Calculated properties

At the RS-DDH level, Te substituting for V in Sr3V2O8 [R-3m] (1 in 4) shows a calculated widest gap near the Fermi level of 2.138 eV, a calculated gap between filled and empty levels of 1.619 eV and a largest spin moment on one atom of 0.217 μB. Experimentally, undoped Sr3V2O8 (rhombohedral, R-3m) has an optical gap of 3.85 eV (fundamental absorption boundary, optical absorption).
According to r2SCAN+D3(BJ)-ATM, I substituting for Se in Cd2Zn2S3Se [P2] (1 in 4) has a calculated widest gap near the Fermi level of 1.735 eV and a calculated gap between filled and empty levels of 0.000 eV.
According to DSH, ZnAl2O4 spinel [Fd-3m] has a calculated widest gap near the Fermi level of 7.810 eV and a calculated gap between filled and empty levels of 7.810 eV.
At the HSE06 level, vanadium on the Cu site (site 1 of 2) in orthorhombic copper selenophosphate [Pmn21] (sublattice concentration 1/12) shows a calculated widest gap near the Fermi level of 0.722 eV and a calculated gap between filled and empty levels of 0.722 eV. In the lab, undoped Cu3PSe4 (Pmn21) shows a band gap of 1.35 eV (optical band gap).
According to r2SCAN0, Va_F^{0} (3-fold site) in triclinic V2OF4 [P-1] (28 atoms per supercell) has a calculated widest gap near the Fermi level of 2.769 eV, a calculated gap between filled and empty levels of 2.769 eV, a net spin moment of the cell of 17 μB and a largest spin moment on one atom of 2.313 μB.
According to mBEEF, H_O (site 4 of 4) in triclinic NaFeSO4F [P-1] (sublattice concentration 1/16) has a calculated widest gap near the Fermi level of 0.756 eV and a calculated gap between filled and empty levels of 0.454 eV.
According to r2SCAN+rVV10, S_Cl^{0} in monoclinic Mn2SCl2 [C2/m] (30 atoms per supercell) has a calculated widest gap near the Fermi level of 1.500 eV and a calculated gap between filled and empty levels of 0.179 eV.
At the r2SCAN+D3(BJ) level, S_O (site 3 of 8) in triclinic Ti3SeO8 [P1] (sublattice concentration 1/24) (remark: doubtful: the cell isn't fully relaxed) shows a calculated widest gap near the Fermi level of 1.886 eV and a calculated gap between filled and empty levels of 1.886 eV.
At the CAM-B3LYP level, HfSe3 [P21/m] shows a calculated widest gap near the Fermi level of 3.329 eV and a calculated gap between filled and empty levels of 3.329 eV. In experiments on it, the optical gap is 1.02 eV (ZrSe3 type, diffuse reflectance spectroscopy).
At the DD-PBE0+SOC level, Zn_i^{0} in tetragonal ordered Cd0.8Zn0.2Te [I-4] (30 atoms per supercell) shows a calculated widest gap near the Fermi level of 1.160 eV and a calculated gap between filled and empty levels of 1.160 eV. When Cd0.8Zn0.2Te (alloy, F-43m) is measured, the optical gap is 1.57 eV (300 K, transmission cut-on energy, optical transmission).
At the r2SCAN0 level, v_In^{0} in tetragonal In2Al5Sb7 [I-4m2] (28 atoms per supercell) (remark: doubtful: the moment doesn't fit the electron count, so bands are partly filled on this k-mesh) shows a calculated widest gap near the Fermi level of 0.974 eV, a calculated gap between filled and empty levels of 0.000 eV, a net spin moment of the cell of 0.750 μB and a largest spin moment on one atom of 0.079 μB.
According to HSE06+D3(BJ), trigonal Hf2PtS4Se2 [P3m1] has a calculated widest gap near the Fermi level of 1.100 eV and a calculated gap between filled and empty levels of 1.100 eV.